[DFT (r2SCAN)] La5Cr3Tc3O18 [P1]: E_form = -2.8 eV/atom
[DFT (r2SCAN)] K3NCl6 [No. 12]: E_form = -1.4 eV/atom
[r²SCAN+U] FeRuO4 [No. 109]: E_form = -1.4 eV/atom
[DFT (r2SCAN)] HfZrRe2Tc2 [No. 160]: E_form = -0.4 eV/atom
[DFT (r2SCAN)] Y3NiAl3Si2 [P-62m]: E_form = -0.8 eV/atom
[DFT (r2SCAN)] V2PtB2 [No. 65]: E_form = -0.7 eV/atom
[r²SCANh] PbGaIO6 [No. 149]: E_form = -1.1 eV/atom
[PBE+U] Ra3Fe4CrO12 [No. 5]: E_form = -2.2 eV/atom
[DFT (r2SCAN)] NaGdIrH6 [F-43m]: E_form = -0.5 eV/atom
[DFT-PBEsol] Sr3Pt17Au5 [No. 12]: E_form = -0.3 eV/atom
[r²SCAN+rVV10] Sr3CaO4 [No. 166]: E_form = -3.1 eV/atom
[r²SCAN+D4] MoOCl4 [No. 2]: E_form = -1.3 eV/atom; vs lab value: MoOCl4 (phase not stated): formation enthalpy -1.106 eV/atom (298 K)
[r²SCAN+rVV10] Ga2AlTe3 [No. 8]: E_form = -0.4 eV/atom
[DFT (r2SCAN)] Si2ON2 [No. 84]: E_form = -1.8 eV/atom; vs lab value: Si2ON2 (Cmc21): formation enthalpy -888 kJ/mol, or -1.84 eV/atom (powder, 298.15 K, Knudsen-cell mass spectrometry)
[r²SCAN+U] KV2Br6 [No. 146]: E_form = -1.2 eV/atom
[r²SCAN+rVV10] Hg2SiSe4 [No. 82]: E_form = -0.4 eV/atom